Calculated properties

When C (Fd-3m) is measured, the volume is 5.67 Å³/atom (diffraction). optB88-vdW gives C [R-3m] a cell volume per atom of 9 Å3/atom. DFT-LDA gives Sn₅SSe₄(112̄0) surface [R3̄m] (4.2 Å film) an ionization potential (IP) of 4.9 eV. DFT (PBE) predicts that a substitutional Ga impurity at the Al site (site 1 of 3) in AlInN₂ [P3m1] (1 in 9) has an energy of substitution of 1.7 eV. Experimentally, bulk Bi2Se3 (rhombohedral, R-3m) has a band gap of 0.3 eV (single crystal). DFT (PBE) gives Bi₂Se₃(0 0 1) surface [Pnma] (11.4 Å film) a calculated VBM–CBM gap of 1.3 eV. DFT-LDA predicts that a neutral Sb vacancy (site 6 of 6) in InGa4Al3Sb6As2 [Pm] (32-atom cell, from the pure elements) (remark: doubtful: it includes the strain energy of another functional's geometry) has a formation energy E_f of 3.0 eV. AM05 predicts that a neutral O interstitial in TiVO3 [R3c] (40-atom cell, from the pure elements) (remark: not the ground state; doubtful: it includes the strain energy of another functional's geometry) has a formation energy E_f of -1.6 eV. Measurements on AgNO2 (Imm2) find a = 3.528, b = 6.172, c = 5.181 Å (diffraction, on the paper's own axes) and a density of 4453 kg/m³, or 4.453 g/cm³ (298 K). r²SCAN+D3(BJ) predicts that AgNO₂ [Imm2] has an a-axis length of 3.191 Å, a cell length b of 6.324 Å, a c-axis length of 5.124 Å, a ρ of 4.943 g/cm³, an avg. NN distance rNN of 1.509 Å and a mean spacing of neighbouring layers of 3.162 Å. DFT (PBEsol) predicts that Hf₃Y [Imm2] has a ρ of 11.18 g/cm³, an avg. NN distance rNN of 3.131 Å, an a-axis length of 3.230 Å, a cell length b of 10.20 Å, a c-axis length of 5.631 Å and a mean Y–neighbor distance (12 nearest neighbors) of 3.208 Å. EAM (force field) predicts that the (10-10) surface of ZrTi [P-3m1] (7.9 Å film) has a surface energy per unit area of 1.3 J/m². PW91 gives gamma-AlLiO₂(0 0 1) surface (7.8 Å film) an ionization potential (IP) of 6.4 eV. DFT (PBE) predicts that NbHfO₄ [I4₁/a] has an a-axis length of 5.090 Å, a c-axis length of 10.44 Å, a ρ of 8.240 g/cm³, an avg. NN distance rNN of 2.005 Å and a min. internuclear distance of 1.979 Å. When Cu5La (P6/mmm) is measured, a = 5.186, c = 4.11 Å (D2d). DFT (PBE) gives CaCu5-type Cu₅La an a-axis length of 5.202 Å and a c-axis length of 4.140 Å. DFT (PBEsol) predicts that WHfO₅ [Pm] (under -1% of biaxial strain in the (001) plane (on the ordered crystal's own axes)) (remark: doubtful: the average over energy may be far from the value at the Fermi level itself, and can even change the other way) has a DOS near EF (about ±0.4 eV) of 0.041 states/eV per atom. DFT (PBE) gives a neutral Nb vacancy defect in ReNbSi₄ [C2/m] (36-atom cell) an average outward relaxation of the first-neighbor shell around the defect of -0.063 Å and a largest displacement of a host atom of 0.087 Å. DFT (PBEsol) predicts that a substitutional Hg impurity at the Ga site in AlGaIn₂O₆ [R3] (1 in 4) has an energy of substitution of 5.9 eV. revPBE gives a (111)-oriented film of ZnPt₃ (about 9 Å thick) a DOS near EF (about ±0.2 eV) of 0.958 states/eV per atom. rev-vdW-DF2 gives Fe2NiSe3 [P21/m] (remark: doubtful) a formation energy of -0.3 eV atom⁻¹. r2SCAN meta-GGA predicts that Al₅GaAs₆(1 0 0) surface [C2/m] (6.7 Å film) (remark: doubtful) has a DOS near EF (about ±0.2 eV) of 0.169 states/eV per atom. r2SCAN meta-GGA predicts that a neutral Mg vacancy defect in PtMg₂Li [Fm3̄m] (32-atom cell, from the pure elements) has a formation energy E_f of 1.3 eV. DFT (PBE) predicts that PtBaGe(0 0 1) surface [P2₁3] (13.7 Å film) has a work function φ of 3.0 eV. DFT-LDA gives wurtzite AlP(112̄0) surface (11.7 Å film) an electron affinity of 4.1 eV. DFT-LDA predicts that a neutral Cd vacancy (site 2 of 2) in Cd2Zn2S3Se [P3m1] (32-atom cell, from the pure elements) (remark: doubtful: it includes the strain energy of another functional's geometry) has a formation energy E_f of 4.0 eV. DFT (PBE) gives Al₃Ga₂Sb₅(0 1 0) surface [Cm] (6.6 Å film) an ionization potential (IP) of 4.8 eV. DFT (PBEsol) gives PdK₂BrCl₃ [Amm2] a mean nearest-neighbour (NN) separation for chlorine of 2.298 Å. SevenNet-0 (machine-learned potential) predicts that SnSi₂O₆ [C2] has a cell volume per atom of 15 Å3/atom. r2SCAN meta-GGA predicts that a nanosheet of InSe has an ionization potential (IP) of 5.7 eV. DFT (PBEsol) predicts that As substituting for Te (next to 3 Cd and 1 Mg) in MgCdTe2 [R3m] (under +0.75% of biaxial strain in the (0001) plane ({111} on the underlying cubic axes), 1 in 14) has an a-axis length of 4.613 Å, a c-axis length of 22.01 Å, an avg. dopant–NN distance (4 neighbors) of 2.595 Å and a lattice volume change on a per-atom basis of -0.846 %. PBE+D3 gives Hg₂MgTe₃(1 0 0) surface [I4̄m2] (6.9 Å film) (remark: doubtful: it includes the strain energy of another functional's geometry) a surface energy per unit area of 0.4 J/m². DFT (PBEsol) predicts that InAl₃S₆ [R3] has a formation energy of -1.0 eV atom⁻¹. DFT (PBEsol) gives a substitutional Ag impurity at the Cd site in Cd₂SrPAs [P4mm] (8.33% Ag) an a-axis length of 4.345 Å, a c-axis length of 7.098 Å, an avg. dopant–NN distance (8 neighbors) of 2.849 Å and a lattice volume change on a per-atom basis of -0.885 %. PW91 gives CuPt-ordered AlInP₂(112̄0) surface [R3m] (4.0 Å film) (remark: doubtful: it includes the strain energy of another functional's geometry) a surface energy per unit area of 0.6 J/m². DFT-LDA gives PdRb₂Te₂(1 0 0) surface [Immm] (5.9 Å film) a surface energy per unit area of 0.6 J/m².